First-principles data

Ta2AsP [Imm2], -2% biaxial strain in the (001) plane
functional: DFT (r2SCAN)
near-Fermi-level density of states (DOS, window half-width ≈ 0.2 eV): 0.118 states/eV per atom
E_strain: 16.14 meV atom⁻¹
avg. in-plane stress (+ = tension): -7.883 GPa

hexagonal tungsten mononitride [P-6m2, #187], at 4 GPa
functional: DFT (PBEsol)
average volume per atom: 10.0 Å³/atom
lab value: WN (P-6m2) at ambient pressure: volume 10.23 Å³/atom (diffraction)

tetragonal Sr2PbSnF8 [P4mm, #99], on the lattice of Ba2PbSnF8
functional: HSE06@PBE
calculated min. direct gap: 4.447 eV

rhombohedral NiCoC2O6 [R-3, #148]
functional: DFT (PBEsol)
net spin moment: 0.50 Bohr magnetons per atom

tetragonal Co6ZnGeC2 [P4/mmm, #123]
functional: revPBE
near-Fermi-level density of states (DOS, window half-width ≈ 0.2 eV): 0.577 states/eV per atom

monoclinic lithium niobate [C2/m, #12], at 12 GPa
functional: DFT (PBE)
remark: doubtful: it includes the strain energy of another functional's geometry
H − H(R-3c): 81.46 meV atom⁻¹

CuAu-I ordered InGaAs2, -0.75% biaxial strain in the (001) plane
functional: DFT (PBE)
E_strain: 0.897 meV atom⁻¹
avg. in-plane stress (+ = tension): -0.648 GPa

orthorhombic CaTiO3 [Pnma], +0.5% uniaxial strain along [001]
functional: WC
average volume per atom: 11.1 Å³/atom
lab value: unstrained CaTiO3 (Pnma): volume 11.17 Å³/atom (diffraction)

monoclinic IrCo2Pt [C2/m, #12], +2% biaxial strain in the (001) plane
functional: DFT (PBEsol)
a: 8.716 Å
unit-cell parameter b: 2.699 Å
c-axis lattice parameter: 4.550 Å
density ρ: 15.99 g/cm3
mean NN distance: 2.580 Å
min. Pt–1NN distance: 2.645 Å

tetragonal magnesium hafnate [I4/mcm, #140]
functional: SevenNet-0 (machine-learned potential)
average volume per atom: 12.5 Å³/atom

orthorhombic dicalcium ruthenate [Cmce, #64], +0.75% uniaxial strain along [010]
functional: DFT (PBEsol)
a: 12.43 Å
unit-cell parameter b: 5.275 Å
c-axis lattice parameter: 5.216 Å
density ρ: 4.761 g/cm3
mean NN distance: 2.053 Å
min. O–1NN distance: 1.917 Å

PbAl2TiO6 [P4/mmm], on the lattice of PbAl2HfO6
functional: DFT (r2SCAN)
mean NN distance: 1.975 Å
⟨d_NN⟩ (Ti site, 12-fold coordination): 2.484 Å

Zn2InAlO5 [P63/mmc]
functional: WC
electron effective mass m*: 0.25 m_0

cubic AgTe3 [Im-3m, #229]
functional: MACE-MPA-0 (machine-learned potential)
enthalpy of formation: -0.07 eV per atom

wurtzite silicon carbide, -1% biaxial strain in the (0001) plane
functional: DFT (PBE)
average volume per atom: 10.3 Å³/atom
lab value: unstrained SiC (P63mc): volume 10.34 Å³/atom (diffraction)

fluorite-type MgF2 [Fm-3m]
functional: DFT (PBEsol)
G_H: 38.24 GPa
E_VRH: 103.1 GPa
elastic stiffness c11: 279.7 GPa
elastic stiffness c12: 29.21 GPa
elastic stiffness c44: 12.19 GPa
lab value: MgF2 (P42/mnm): shear modulus 54.7 GPa (298 K, ultrasonic pulse superposition), Young's modulus 137 GPa

rhombohedral ReSTe [R3m, #160]
functional: DFT (LDA)
remark: without LO-TO splitting
highest phonon wavenumber at q = 0 (without LO–TO splitting): 385 cm⁻¹

monoclinic As3AlB2N6 [Cm, #8], on the lattice of Ga3AlB2N6
functional: DFT (r2SCAN)
mean NN distance: 1.684 Å
⟨d_NN⟩ (As site, 3-fold coordination): 1.898 Å

orthorhombic SnWO5 [Amm2, #38], -2% biaxial strain in the (010) plane
functional: MACE-MPA-0 (machine-learned potential)
average volume per atom: 14.1 Å³/atom

cubic cesium lead bromide
functional: DFT (r2SCAN)
calculated energy gap: 2.06 eV

K2NiF4-type strontium orthostannate [I4/mmm, #139], -2.4% biaxial strain in the (100) plane
functional: SevenNet-0 (machine-learned potential)
lowest optical-branch frequency at the BZ center (negative for an imaginary mode): 74.99 cm⁻¹

rhombohedral HfZrCN [R3m, #160], +1% biaxial strain in the (0001) plane
functional: PET-OMAD-S (machine-learned potential)
average volume per atom: 12.2 Å³/atom

L12 TiPd3
functional: DFT (PBE)
average volume per atom: 15.1 Å³/atom
lab value: volume 13.94 Å³/atom (diffraction)

rhombohedral CdSnSb2 [R3m, #160]
functional: SevenNet-l3i5 (machine-learned potential)
G_H: 5.95 GPa
E_VRH: 16.88 GPa
elastic stiffness c11: 43.73 GPa
elastic stiffness c12: 31.88 GPa
elastic stiffness c13: 28.89 GPa
elastic stiffness c33: 49.07 GPa

monoclinic W3Mo2CrN6 [C2/m, #12]
functional: r2SCAN+rVV10
net spin moment: 0.20 Bohr magnetons per atom

orthorhombic Pd5AuSn2 [Amm2, #38], at 4 GPa
functional: DFT (PBEsol)
longest Au bond length in the first coordination shell: 2.910 Å
volume change: -2.141 %

tetragonal AgAs2 [I4/mmm, #139]
functional: DFT (r2SCAN)
remark: doubtful: it includes the strain energy of another functional's geometry
energy relative to the Pnnm phase: 147.6 meV atom⁻¹

monoclinic TiZr3S2Se6 [Pm, #6]
functional: DFT (PBE)
remark: doubtful: it includes the strain energy of another functional's geometry
enthalpy of formation: -1.34 eV per atom

cubic lithium bismuthide
functional: PBE0@PBE
calculated min. direct gap: 2.357 eV

forsterite (magnesium orthosilicate) [Pnma, #62]
functional: HSE06@PBE
calculated energy gap: 6.74 eV
lab value: band gap 8.8 eV (forsterite)

orthorhombic SnGeO4 [Pmn21, #31], +1% biaxial strain in the (010) plane
functional: vdW-DF-cx
remark: doubtful: the gap is so narrow that the bands may be inverted
harmonic mean of the directional hole effective masses: 1.697 m_0

Zr2PtCu [P4/mmm]
functional: PET-OMat-S (machine-learned potential)
elastic stiffness c44: 35.60 GPa
ν (Hill average): 0.409
aggregate compressional wave velocity V_P: 4.130 km s⁻¹
transverse elastic wave velocity in the polycrystal: 1.620 km s⁻¹
Debye temperature from elastic constants: 208.2 K